Calculated properties

InAt (space group Fm3̄m) by PET-MAD-S 1.6 (machine-learned potential) -> volume 43.1 Å³/atom
GaLa₃ (space group P4/mmm) by PBEsol -> volume 29.9 Å³/atom
NiCo₃ (space group P6̄m2) by rSCAN -> volume 10.5 Å³/atom
Bi₂OS₂ (space group P4/nmm) by CHGNet 0.3.0+D3(BJ) (machine-learned potential) -> volume 20.9 Å³/atom
C₃H₉In (space group P4₂/n), under 3 GPa pressure by LDA -> volume 7.8 Å³/atom; vs measured: C3H9In (P42/n) at ambient pressure: volume 10.27 Å³/atom (100 K, diffraction)
K₂SiAsP (space group Ima2), uniaxially strained by -1.6% along [001] by MACE-MPA-0 (machine-learned potential) -> volume 28.5 Å³/atom
V2Au3Zn (space group P4/mmm) by PBEsol (remark: not the ground state; doubtful) -> volume 15.1 Å³/atom
Ga3AlP2As2 (space group Fmm2), +0.5% biaxial strain in the (100) plane by PBEsol+D3 -> volume 21.6 Å³/atom